1. SnPbO3 in No. 38: LDA density 9.233 g/cm³, mean distance to the nearest neighbour 2.088 Å, lattice constant a 4.043 Å, lattice constant b 5.745 Å, lattice constant c 5.790 Å, mean distance from the Pb site to its first shell of neighbours 2.383 Å; vs observed: SnPbO3 (phase not stated): density = 8.1 g/cm³
2. TiTeSe in P3m1: rev-vdW-DF2 density 5.832 g/cm³, mean distance to the nearest neighbour 2.622 Å, lattice constant a 3.625 Å, lattice constant c 6.368 Å, mean distance from the Ti site to its 6 nearest neighbours 2.664 Å; vs observed: TiTeSe (CdI2 type, P-3m1): density = 5.79 g/cm³ (X-ray diffraction)
3. GaN: PBEsol density 6.107 g/cm³, mean distance to the nearest neighbour 1.946 Å, lattice constant a 3.184 Å, lattice constant c 5.187 Å, mean distance from the N site to its 4 nearest neighbours 1.948 Å; vs observed: density = 6.15 g/cm³ (wurtzite), a = 3.189, c = 5.186 Å (300 K)
4. AlScO3 in No. 156: PBEsol density 3.601 g/cm³, mean distance to the nearest neighbour 1.877 Å, lattice constant a 3.124 Å, lattice constant c 6.545 Å, mean distance from the Al site to its 6 nearest neighbours 2.254 Å; vs observed: AlScO3 (perovskite, Pnma): density = 4.28 g/cm³
5. NbSTe in No. 160: r2SCAN density 5.777 g/cm³, mean distance to the nearest neighbour 2.589 Å, lattice constant a 3.535 Å, lattice constant c 20.12 Å, mean distance from the Nb site to its 3 nearest neighbours 2.476 Å
6. HfZrSi2O8 in No. 119: PBE density 5.625 g/cm³, mean distance to the nearest neighbour 1.730 Å, lattice constant a 6.666 Å, lattice constant c 6.030 Å, mean distance from the Zr site to its 8 nearest neighbours 2.213 Å
7. SrSnP in No. 187: PBE density 4.611 g/cm³, mean distance to the nearest neighbour 2.999 Å, lattice constant a 4.755 Å, lattice constant c 4.364 Å, mean distance from the Sn site to its 3 nearest neighbours 2.746 Å
8. HfGe3O8 in No. 111: r2SCAN density 7.185 g/cm³, mean distance to the nearest neighbour 1.820 Å, lattice constant a 4.679 Å, lattice constant c 5.535 Å, mean distance from the Ge site to its 4 nearest neighbours 1.815 Å
9. cubic Na3Bi: r2SCAN density 4.200 g/cm³, mean distance to the nearest neighbour 3.292 Å, lattice constant a 7.604 Å, mean distance from the Na site to its 8 nearest neighbours 3.292 Å; vs observed: Na3Bi (P63/mmc): density = 3.7 g/cm³ (X-ray density)
10. InAl2N3 in No. 71: PBEsol density 5.932 g/cm³, mean distance to the nearest neighbour 2.047 Å, lattice constant a 2.996 Å, lattice constant b 4.329 Å, lattice constant c 9.100 Å, mean distance from the In site to its 6 nearest neighbours 2.227 Å
11. Ti3GeO8 in No. 10: PBE density 4.562 g/cm³, mean distance to the nearest neighbour 1.937 Å, lattice constant a 4.611 Å, lattice constant b 2.944 Å, lattice constant c 9.230 Å, β of the conventional cell 90.22 °
12. Cd2AsCl in No. 160: PBE+D3(BJ) density 4.763 g/cm³, mean distance to the nearest neighbour 2.619 Å, lattice constant a 4.457 Å, lattice constant c 20.38 Å, mean distance from the Cl site to its 3 nearest neighbours 2.795 Å
13. VGa3 in No. 223: PBEsol (remark: not the ground state) density 6.893 g/cm³
14. In2NAs in No. 160: PBEsol density 6.238 g/cm³, mean distance to the nearest neighbour 2.287 Å, lattice constant a 3.854 Å, lattice constant c 19.77 Å, mean distance from the N site to its 4 nearest neighbours 2.258 Å
15. CdSnSe2 in P4mm: rev-vdW-DF2 density 5.959 g/cm³, mean distance to the nearest neighbour 2.773 Å, lattice constant a 5.251 Å, lattice constant c 3.932 Å, mean distance from the Se site to its 4 nearest neighbours 2.835 Å
16. CuIn2 in No. 71: PBEsol density 8.146 g/cm³, mean distance to the nearest neighbour 2.656 Å, lattice constant a 3.694 Å, lattice constant b 4.021 Å, lattice constant c 8.046 Å, mean distance from the Cu site to its 12 nearest neighbours 3.094 Å
17. Ti4Si3Ge in No. 12: PBE density 4.810 g/cm³, mean distance to the nearest neighbour 2.614 Å, lattice constant a 8.667 Å, lattice constant b 7.582 Å, lattice constant c 7.321 Å, β of the conventional cell 90.45 °
18. Co2Pd in No. 139: PBE density 9.936 g/cm³, mean distance to the nearest neighbour 2.495 Å, lattice constant a 2.649 Å, lattice constant c 10.68 Å, mean distance from the Pd site to its 12 nearest neighbours 2.664 Å
19. KPd2As2 in No. 123: PBE density 6.342 g/cm³, mean distance to the nearest neighbour 2.740 Å, lattice constant a 4.362 Å, lattice constant c 5.529 Å, mean distance from the K site to its 16 nearest neighbours 3.452 Å
20. Li2CSe3 in No. 12: PBE density 3.090 g/cm³, mean distance to the nearest neighbour 2.137 Å, lattice constant a 12.22 Å, lattice constant b 6.527 Å, lattice constant c 7.449 Å, β of the conventional cell 108.1 °
21. TaW2 in No. 69: PBE density 18.16 g/cm³, mean distance to the nearest neighbour 2.752 Å, lattice constant a 3.217 Å, lattice constant b 4.575 Å, lattice constant c 13.63 Å, mean distance from the Ta site to its 8 nearest neighbours 2.804 Å
22. RbOs2O6 in Fd-3m: PBEsol density 7.278 g/cm³, mean distance to the nearest neighbour 2.035 Å, lattice constant a 10.09 Å, mean distance from the Rb site to its 6 nearest neighbours 3.130 Å; vs observed: a = 10.114 Å (β-pyrochlore)
23. TiOS in No. 216: PBE density 3.805 g/cm³, mean distance to the nearest neighbour 2.387 Å, lattice constant a 5.512 Å, mean distance from the Ti site to its 8 nearest neighbours 2.387 Å
24. orthorhombic BaCl2 in Pnma: PBEsol density 4.079 g/cm³, mean distance to the nearest neighbour 3.080 Å, lattice constant a 7.766 Å, lattice constant b 4.678 Å, lattice constant c 9.334 Å, mean distance from the Cl site to its first shell of neighbours 3.384 Å; vs observed: density = 3.86 g/cm³ (orthorhombic, 298 K), a = 7.878, b = 4.731, c = 9.415 Å (diffraction, on the paper's own axes)
25. CdZnBr2I2 in Pmm2: PBE+D3(BJ) density 4.794 g/cm³, mean distance to the nearest neighbour 2.610 Å, lattice constant a 4.111 Å, lattice constant b 4.147 Å, lattice constant c 12.02 Å, mean distance from the Zn site to its 4 nearest neighbours 2.552 Å
26. Sr2YInTe5 in No. 36: PBE density 5.376 g/cm³, mean distance to the nearest neighbour 3.012 Å, lattice constant a 4.475 Å, lattice constant b 20.09 Å, lattice constant c 13.98 Å, mean distance from the Sr site to its 8 nearest neighbours 3.538 Å
27. A15 Nb3Al, -3% biaxial strain parallel to (001): PBEsol density 7.735 g/cm³, mean distance to the nearest neighbour 2.566 Å, shortest distance from Nb to its first shell of neighbours 2.409 Å, longest distance from Nb to its first shell of neighbours 3.208 Å, strain normal to the (001) plane 2.826 %; vs observed: unstrained Nb3Al (Pm-3n): density = 7.272 g/cm³ (X-ray)
28. Al2Ge2O5 in No. 164: rev-vdW-DF2 density 4.612 g/cm³, mean distance to the nearest neighbour 2.068 Å, lattice constant a 2.988 Å, mean distance from the Al site to its 3 nearest neighbours 1.841 Å
29. Lu2ScGa9 in No. 164: PBE density 7.681 g/cm³, mean distance to the nearest neighbour 2.925 Å, lattice constant a 5.947 Å, lattice constant c 7.216 Å, mean distance from the Ga site to its 12 nearest neighbours 2.965 Å
30. Pt2Ge in No. 62: PBEsol density 16.79 g/cm³, mean distance to the nearest neighbour 2.450 Å, lattice constant a 6.716 Å, lattice constant b 3.390 Å, lattice constant c 8.040 Å, mean distance from the Pt site to its 13 nearest neighbours 2.891 Å
31. WNbO4 in No. 65: PBE density 8.096 g/cm³, mean distance to the nearest neighbour 2.009 Å, lattice constant a 7.034 Å, lattice constant b 7.101 Å, lattice constant c 2.798 Å
32. CoIr2NiAl4 in No. 107: PBEsol density 10.03 g/cm³, mean distance to the nearest neighbour 2.528 Å, lattice constant a 4.039 Å, lattice constant c 12.38 Å, mean distance from the Ir site to its 12 nearest neighbours 2.648 Å